{"compound": "SrPbGe2O6", "space_group": "Fm-3m, No. 225", "system": "ε_[111] = -0.75%, uniaxial", "method": "GGA-PBEsol", "strain-induced change in total energy [meV per atom]": 0.738, "uniaxial tensile stress (negative in compression) [GPa]": -2.618}
{"compound": "TaTi4W5", "space_group": "P4/mmm, No. 123", "method": "optPBE-vdW", "density of states within about 0.2 eV of the Fermi energy [states/eV per atom]": 1.500}
{"compound": "HfPtSSe3", "space_group": "Cm, No. 8", "method": "PET-OMAD-S+D3(BJ) (machine-learned potential)", "Voigt–Reuss–Hill shear modulus [GPa]": 25.95, "Young's modulus (Voigt–Reuss–Hill average) [GPa]": 67.61, "Poisson's ratio (Hill)": 0.303}
{"compound": "Ba3YZn4", "space_group": "P4/mmm, No. 123", "method": "AM05", "remark": "doubtful: it includes the strain energy of another functional's geometry", "formation energy from the elements [eV atom⁻¹]": -0.13}
{"compound": "hcp ruthenium metal", "method": "HSE", "cell volume per atom [Å^3/atom]": 13.2, "expt.": "volume 13.55 Å³/atom (diffraction)"}
{"compound": "Pd3Au2Ga2", "space_group": "C2/m, No. 12", "system": "ε_[001] = -2%, uniaxial", "method": "r²SCAN", "c-axis length [angstrom]": 7.213}
{"compound": "Ba4O3", "space_group": "R-3m, No. 166", "system": "at a pressure of 4 GPa", "method": "GGA-PBEsol", "density of states within about 0.2 eV of the Fermi energy [states/eV per atom]": 0.340}
{"compound": "Sc3PtAu2", "space_group": "P4/mmm", "method": "OFR2", "remark": "doubtful", "density of states within about 0.2 eV of the Fermi energy [states/eV per atom]": 0.687}
{"compound": "ZnNi2Br6", "space_group": "P-31m, No. 162", "method": "rVV10", "remark": "doubtful", "harmonic mean of the directional hole effective masses [m₀]": 0.895}
{"compound": "brownmillerite-type dicalcium aluminate", "system": "at a pressure of 4 GPa", "method": "SevenNet-0 (machine-learned potential)", "cell volume per atom [Å^3/atom]": 11.3}
{"compound": "C28H32CdO9", "space_group": "C2, No. 5", "system": "at a pressure of 3 GPa", "method": "DD-RSH-CAM+SOC", "calculated direct band gap [eV]": 4.977}
{"compound": "MgZn3SSe3", "space_group": "P3m1", "method": "DFT-LDA", "cell volume per atom [Å^3/atom]": 21.8}
{"compound": "Li3NbS2Se2", "space_group": "Cmm2, No. 35", "system": "+1.6% biaxial strain in (100), no Poisson relaxation", "method": "HSE", "calculated direct band gap [eV]": 3.761}
{"compound": "CoRhAl", "space_group": "F-43m, No. 216", "method": "GGA-PBEsol", "formation energy from the elements [eV atom⁻¹]": -0.04}
{"compound": "Sr2Pd2Ag", "space_group": "C2/c, No. 15", "method": "GGA-PBEsol", "ρ [g/cc]": 6.999, "avg. NN distance rNN [angstrom]": 2.864, "lattice parameter a [angstrom]": 9.998, "b lattice parameter [angstrom]": 5.771, "c-axis length [angstrom]": 8.426, "β (conventional cell) [°]": 104.5}
{"compound": "TaV5", "space_group": "P-3m1, No. 164", "method": "RPA@r2SCAN", "formation energy from the elements [eV atom⁻¹]": 0.01}
{"compound": "C6H3Cl3", "space_group": "C2/c, No. 15", "system": "(001) biaxial strain, ε = -0.8%", "method": "r2SCAN+D3(BJ)", "calculated direct band gap [eV]": 3.906}
{"compound": "VNi", "space_group": "P4/nmm, No. 129", "method": "RPA@PBEsol", "remark": "doubtful: it includes the strain energy of another functional's geometry", "formation energy from the elements [eV atom⁻¹]": -0.18}
{"compound": "Co4PdCu", "space_group": "Cm, No. 8", "method": "MACE-MPA-0 (machine-learned potential)", "Voigt–Reuss–Hill shear modulus [GPa]": 84.92, "Young's modulus (Voigt–Reuss–Hill average) [GPa]": 220.4, "Poisson's ratio (Hill)": 0.298, "longitudinal wave velocity of the polycrystalline aggregate [km/s]": 5.604, "vt (polycrystal) [km/s]": 3.007, "elastic-constant Debye temperature TD [K]": 437.2}
{"compound": "MgIr2O6", "space_group": "Cmmm, No. 65", "method": "LAK", "density of states within about 0.4 eV of the Fermi energy [states/eV per atom]": 0.461}
{"compound": "BaAu2F12", "space_group": "P-4m2, No. 115", "method": "HSE06+D3", "cell volume per atom [Å^3/atom]": 17.8}
{"compound": "In3ScO6", "space_group": "R-3, No. 148", "system": "sheared by +5.4% between the [11-20] and [0001] axes", "method": "GGA-PBEsol", "strain-induced change in total energy [meV per atom]": 7.449, "shear component of the stress tensor [GPa]": 3.441}
{"compound": "Ta5Nb3Mn4In4", "space_group": "I4mm, No. 107", "system": "at a pressure of 2.5 GPa", "method": "SevenNet-0 (machine-learned potential)", "cell volume per atom [Å^3/atom]": 17.2}
{"compound": "Hg2Al3", "space_group": "P-3m1, No. 164", "method": "sX-LDA", "density of states within about 0.2 eV of the Fermi energy [states/eV per atom]": 0.366}